| formula | symmetry | functional | remark | volume [Å³/atom] | experiment |
|---|---|---|---|---|---|
| tetragonal Si2W | - | PBEsol | - | 13.3 | volume = 13.48 Å³/atom (diffraction) |
| CdSb-type SbZn | - | PBEsol | - | 23.8 | volume = 24.41 Å³/atom (diffraction) |
| LiNaNb2O6 | No. 146 | PBEsol | - | 11.3 | - |
| Bi2Sb2Te5Se | Cm | PBE | - | 34.7 | - |
| BrCl4K5 | No. 166 | PBE | - | 33.5 | - |
| CdMgS2 | No. 156 | PBEsol | - | 23.7 | - |
| Si4TiZr | No. 38 | MACE-MPA-0 (machine-learned potential) | - | 15.5 | - |
| BaCdO2 | No. 123 | MACE-MPA-0 (machine-learned potential) | - | 18.0 | BaCdO2 (Pnma): volume = 16.86 Å³/atom (diffraction) |
| TiIrSi | Pnma | PET-MAD-S 1.6 (machine-learned potential) | - | 14.5 | - |
| CaF8Mg3 | No. 221 | PET-MAD-S 1.6 (machine-learned potential) | - | 10.8 | - |
| FeNi | No. 187 | PBE | - | 11.3 | FeNi (P4/mmm): volume = 11.49 Å³/atom (diffraction) |
| Ge4Hf3Pt4Zr | No. 215 | PBEsol | - | 19.1 | - |
| C2CaGa2 | No. 10 | PET-OMat-S (machine-learned potential) | - | 14.9 | - |
| AlB2-type YB2 | P6/mmm | PBEsol | - | 11.8 | volume = 12.12 Å³/atom (diffraction) |
| CuAu-ordered AsGa2P | - | SevenNet-l3i5 (machine-learned potential) | - | 22.1 | - |
| ScInAlN3 | P3m1 | PET-OMAD-S (machine-learned potential) | - | 10.7 | - |
| PdNiSi | Amm2 | SevenNet-0 (machine-learned potential) | doubtful: it relaxed to a cell whose proportions differ from the given one's by over 8% | 13.2 | - |
| Ag4Co2Cu8NiRh | No. 99 | PET-OMat-S (machine-learned potential) | - | 13.3 | - |
| ε-Ag3Sn | - | PBE | - | 19.4 | volume = 18.49 Å³/atom (diffraction) |
| F4PbSr | No. 166 | PBEsol | - | 16.5 | - |
| Bi2Ge2S5 | No. 8 | PET-OMat-S (machine-learned potential) | - | 25.9 | - |
| C3GePb4 | No. 156 | PET-MAD-S 1.6 (machine-learned potential) | - | 21.9 | - |
| rock salt CaSe | No. 225 | PBEsol | - | 25.4 | - |
| Bi7SbTe12 | No. 160 | PBE+D3(BJ) | - | 33.3 | - |
| Nb2Ta | No. 69 | PET-OMat-S (machine-learned potential) | - | 18.3 | - |
| cubic O3SnSr | No. 221 | PBE+D3 | - | 14.0 | O3SnSr (Pnma): volume = 13.13 Å³/atom (diffraction) |
| Sb4Se3Te3 | No. 6 | MACE-MPA-0+D3(BJ) (machine-learned potential) | - | 28.8 | - |
| CoCu | No. 166 | PBEsol | - | 10.9 | - |
| corundum V2O3 | R-3c | SevenNet-l3i5 (machine-learned potential) | doubtful: it relaxed to a cell whose proportions differ from the given one's by over 8% | 10.7 | volume = 9.86 Å³/atom (diffraction) |
| Hf3O8Ti | No. 215 | MACE-MPA-0 (machine-learned potential) | - | 10.9 | - |
| CsGaTe2 | No. 15 | PET-OMat-S+D3(BJ) (machine-learned potential) | - | 39.7 | - |
| Pd4S3Se5 | No. 146 | r2SCAN | - | 19.2 | - |